DFT results

With DFT-r2SCAN, we obtain for a (010)-oriented surface of PdSeS (space group Pca2₁) (17.6 Å film) a calculated band gap of 0.4 eV. Experiment gives bulk PdSeS (alloy, Pbca) a band gap of 0.65 eV.
With DFT-PBEsol, we obtain for a (10-11)-oriented surface of Ag (space group R-3m) (4.9 Å film) a calculated band gap of 0.0 eV. Experiment gives bulk Ag (Fm-3m) a band gap of 0 eV (a metal, no gap).
With HSE06@PBE, we obtain for the (11-20) surface of AgAlO2 (space group P63/mmc) (5.8 Å film) a calculated band gap of 2.9 eV. When AgAlO2 (Pna21) is measured, the optical gap is 2.8 eV (give or take 0.1, at an unstated temperature, by diffuse reflectance, on a powder).
With DFT-PBEsol, we obtain for a (010)-oriented surface of Ti₂NbCN₂ (space group Imm2) (8.6 Å film) a calculated band gap of 0.0 eV.
With HSE06@PBE, we obtain for BiSI (space group Pnma) a calculated band gap of 2.6 eV. In experiments on BiSI (Pnma), the band gap is 1.63 eV (band-edge photoluminescence peak at room temperature).
Calculations on In4GaAs5 (space group Imm2) with PBEsol0 yield a calculated band gap of 0.9 eV. In experiments on In0.8Ga0.2As (alloy, zinc blende, F-43m), the band gap is 0.55 eV (film, 77 K, photoluminescence).
With r2SCAN+rVV10, we obtain for a two-dimensional structure of Hf₄Se₃S₅ (space group Cm) (2 layers) a calculated band gap of 1.1 eV.
Calculations on rock-salt LiCl with HSE06+D3(BJ) yield a calculated band gap of 8.0 eV. In experiments on it, the band gap is 9.5 eV (approximate, exciton absorption not clearly separated, optical absorption).
Calculations on the (11-20) surface of GaAl2Sb3 (space group P3m1) (8.8 Å film) with HSE06@PBE yield a calculated band gap of 1.3 eV.
With PBE+D3(BJ), we obtain for a (010)-oriented surface of LiC (space group Immm) (12.1 Å film) a calculated band gap of 2.7 eV.
With DFT-PBEsol, we obtain for a film, in (110) orientation, of CoTi (about 12 Å thick, with Pt for the outermost Ti) a calculated band gap of 0.0 eV.
Calculations on a (11-20)-oriented surface of CdZn₃O₄ (space group P3m1) (4.9 Å film) with DFT-PBEsol yield a calculated band gap of 1.3 eV. As measured, CdZn3O4 (alloy, P63mc) has a band gap of 2.46 eV (film, near-band-edge luminescence).
Calculations on Cd₂TeS (space group P-4m2) with PBE+D3(BJ) yield a calculated band gap of 0.5 eV.
Calculations on a film, in (11-20) orientation, of CdZnTe₂ (about 9 Å thick ({110} on the underlying cubic axes)) with DFT-PBEsol yield a calculated band gap of 1.6 eV.
With vdW-DF-cx, we obtain for a (11-20)-oriented surface of InGaAsSb (space group P3m1) (6.5 Å film) a calculated band gap of 0.7 eV.
Calculations on the (100) surface of NaAuO2 (space group C2/m) (11.9 Å film) with PBE0@PBE yield a calculated band gap of 3.4 eV.